Calculated properties

At the HSE06 level, Ta5Cr (C2/m) (+1% uniaxial strain along [001]) shows a cell volume per atom of 17 A^3/atom.

According to rigid-ion Morse (force field), Ca$_{2}$MgO$_{3}$ (Immm) has a cell volume per atom of 12 A^3/atom.

According to r2SCAN, GaBPSb (I2$_{1}$2$_{1}$2$_{1}$) has a cell volume per atom of 19 A^3/atom.

According to MACE-MPA-0 (machine-learned potential), Hf$_{2}$MoC$_{3}$ (C2/m) has a cell volume per atom of 12 A^3/atom.

According to PBEsol, Ba$_{4}$Ge$_{3}$O$_{10}$ (I4/mmm) has a cell volume per atom of 13 A^3/atom.

According to PBEsol, Sr$_{3}$CaS$_{4}$ (P4/mmm) has a cell volume per atom of 26 A^3/atom.

According to PBEsol, germanium disulfide (I$\bar{4}$2d) (+2.4% (110) biaxial strain) has a cell volume per atom of 24 A^3/atom. In the lab, unstrained GeS2 (I-42d) shows a volume of 22.88 Å³/atom (diffraction).

At the Stillinger-Weber (force field) level, HgZnSeTe (Cc) shows a cell volume per atom of 28 A^3/atom.

At the HISS level, Ba$_{2}$CdB$_{2}$O$_{6}$ (C2/m) shows a cell volume per atom of 14 A^3/atom.

At the vdW-DF3-opt2 level, MgPb2Zn2Se5 (I-4m2) shows a cell volume per atom of 29 A^3/atom.

At the SevenNet-l3i5 (machine-learned potential) level, IrTaO$_{4}$ (I4$_{1}$md) shows a cell volume per atom of 12 A^3/atom.

According to HSE06, WRu2Cu (Cmcm) has a cell volume per atom of 14 A^3/atom.

According to PET-OMat-S (machine-learned potential), nickel nitride (P6$_{3}$22) has a cell volume per atom of 10 A^3/atom.

According to PBEsol, HfSeH2 (R3m) has a cell volume per atom of 12 A^3/atom.

At the PET-OMat-S (machine-learned potential) level, Ta$_{3}$W$_{2}$Mo (Cmmm) shows a cell volume per atom of 17 A^3/atom.

At the PBEsol level, Cs$_{3}$YNb$_{2}$O$_{8}$ (P$\bar{3}$m1) shows a cell volume per atom of 20 A^3/atom.

According to PET-OMAD-S (machine-learned potential), RbNa$_{2}$Sc$_{3}$S$_{6}$ (Cm) has a cell volume per atom of 21 A^3/atom.

At the r2SCAN level, rhombohedral potassium niobate (R3m) (+0.8% (11$\bar{2}$0) biaxial strain) shows a cell volume per atom of 13 A^3/atom. Experimentally, unstrained KNbO3 (P4mm) has a volume of 12.98 Å³/atom (diffraction).

At the PET-OMat-S (machine-learned potential) level, strontium hafnate (R$\bar{3}$c) shows a cell volume per atom of 14 A^3/atom.

At the HSE12s level, YZrPb (P4/nmm) shows a cell volume per atom of 27 A^3/atom.

At the PBEsol level, Mg$_{2}$NiAg (P4/mmm) shows a cell volume per atom of 16 A^3/atom.

At the AM05 level, Ni3In (I4/mmm) shows a cell volume per atom of 12 A^3/atom.

According to r2SCAN, PbSi$_{5}$C$_{6}$ (P31m) has a cell volume per atom of 11 A^3/atom.

At the PBEsol level, silicon carbide (P4$_{2}$/mnm) shows a cell volume per atom of 11 A^3/atom. When SiC (R3m) is measured, the volume is 10.35 Å³/atom (diffraction).